{"compound": "BiAs7Te12", "space_group": "Pm", "method": "LC-ωPBE", "remark": "doubtful", "calculated direct band gap [eV]": 2.848}
{"compound": "Cu₂MgI₄", "space_group": "#121", "method": "MACE-MPA-0+D3(BJ) (machine-learned potential)", "volume per atom [Å³ per atom]": 31.2}
{"compound": "hcp magnesium metal", "system": "ε_biax = +3% in the (0001) plane", "method": "DFT-r2SCAN", "density of states N(E) averaged over approximately EF ± 0.2 eV [states/eV per atom]": 0.364, "average Fermi velocity [10⁵ m/s]": 10.22}
{"compound": "Y2Fe3CoGe4", "space_group": "C222", "method": "MACE-MPA-0 (machine-learned potential)", "remark": "without LO-TO splitting", "top zone-centre optical mode [cm-1]": 259}
{"compound": "AlCo₃MoV₃", "space_group": "#187", "system": "keeping the Ti₃MoCo₃Al lattice", "method": "DFT-r2SCAN", "calculated band gap [eV]": 0.00}
{"compound": "Cu₄AuU", "space_group": "#216", "system": "uniaxial [001] strain of +2.4%, laterally clamped", "method": "MACE-MPA-0 (machine-learned potential)", "remark": "not the ground state", "energy difference ΔE with respect to the unstrained lattice [meV atom⁻¹]": 4.699, "σ (uniaxial, tension positive) [GPa]": 3.933}
{"compound": "Pb₂SeBr₂", "space_group": "#166", "system": "uniaxially strained by -3.6% along [11̄00]", "method": "r²SCAN+rVV10", "directionally averaged hole effective mass (harmonic mean) [m_e]": 0.511, "energy difference ΔE with respect to the unstrained lattice [meV atom⁻¹]": 4.501, "σ (uniaxial, tension positive) [GPa]": -1.163}
{"compound": "titanium nitride bromide (TiNBr)", "space_group": "#166", "system": "ε_biax = -0.75% in the (0001) plane", "method": "HSE12", "calculated band gap [eV]": 1.68}
{"compound": "PdTe2Br6", "space_group": "P-1", "system": "at 6 GPa", "method": "rVV10", "a [Å]": 5.007, "b lattice parameter [Å]": 6.073, "lattice parameter c [Å]": 8.720, "density [g/cm³]": 5.700, "⟨dNN⟩ [Å]": 2.526, "minimum first-shell distance around Te [Å]": 2.526}
{"compound": "VTiO₄", "space_group": "#119", "system": "ε_biax = -1.5% in the (001) plane", "method": "PET-OMat-S (machine-learned potential)", "energy difference ΔE with respect to the unstrained lattice [meV atom⁻¹]": 4.302, "average in-plane stress (tensile positive) [GPa]": -3.922}
{"compound": "MnCd2", "space_group": "P4/mmm", "method": "PET-OMat-S (machine-learned potential)", "remark": "not the ground state", "lowest ω_opt(Γ) (< 0 if imaginary) [cm-1]": 47.30}
{"compound": "Cu₂AuS₂", "space_group": "#139", "system": "keeping the AuAg₂S₂ lattice", "method": "r²SCAN+D3(BJ)", "density of states N(E) averaged over approximately EF ± 0.2 eV [states/eV per atom]": 0.278}
{"compound": "AgNCO", "space_group": "Cm", "method": "revTPSS", "remark": "doubtful: it includes the strain energy of another functional's geometry", "formation enthalpy [eV/atom]": -0.11}
{"compound": "1T-chromium ditelluride", "space_group": "#164", "method": "DFT-HSE06", "density of states N(E) averaged over approximately EF ± 0.2 eV [states/eV per atom]": 0.344, "degree of spin polarisation around EF [%]": 13.13, "maximum atom-resolved spin moment [μ_B]": 3.247}
{"compound": "InBPSb", "space_group": "P2221", "method": "DFT-PBEsol", "remark": "without LO-TO splitting", "top zone-centre optical mode [cm-1]": 751}
{"compound": "antimony(III) oxide (Sb₂O₃)", "space_group": "#56", "system": "uniaxially strained by -1.5% along [001]", "method": "DFT-PBEsol", "remark": "without LO-TO splitting", "top zone-centre optical mode [cm-1]": 656, "observed": "unstrained Sb2O3 (Pccn): highest zone-centre phonon 683.3 cm⁻¹ (powder, Raman)"}
{"compound": "W₁₃Ta₃", "space_group": "#38", "system": "uniaxially strained by -1% along [010]", "method": "DFT-r2SCAN", "distance from tungsten to the furthest atom in its first coordination sphere [Å]": 2.797, "average transverse strain [%]": 0.318}
{"compound": "C₂₀H₁₃Br₂Sb", "space_group": "#2", "method": "CAM-B3LYP", "calculated direct band gap [eV]": 6.560}
{"compound": "MnPSiO", "space_group": "Pmc21", "method": "DFT (LDA)", "magnetic moment [Bohr magnetons per atom]": 0.90}
{"compound": "Ni₂MnMgN", "space_group": "#123", "method": "LAK", "density of states N(E) averaged over approximately EF ± 0.2 eV [states/eV per atom]": 0.452, "degree of spin polarisation around EF [%]": -43.23, "maximum atom-resolved spin moment [μ_B]": 3.666}
{"compound": "Ta₂TiSi₂", "space_group": "#127", "method": "MACE-MPA-0 (machine-learned potential)", "incompressibility [GPa]": 203}
{"compound": "Pt₂K₂RbCsTe₄", "space_group": "#5", "system": "ε_biax = +1% in the (010) plane", "method": "PET-OMat-S (machine-learned potential)", "volume per atom [Å³ per atom]": 36.7}
{"compound": "PdFe₄Hf", "space_group": "#216", "method": "PET-OMat-S (machine-learned potential)", "remark": "without LO-TO splitting", "top zone-centre optical mode [cm-1]": 331}
{"compound": "Ag₁₀AuPt", "space_group": "#8", "system": "uniaxially strained by +0.8% along [010]", "method": "DFT-r2SCAN", "volume per atom [Å³ per atom]": 17.2}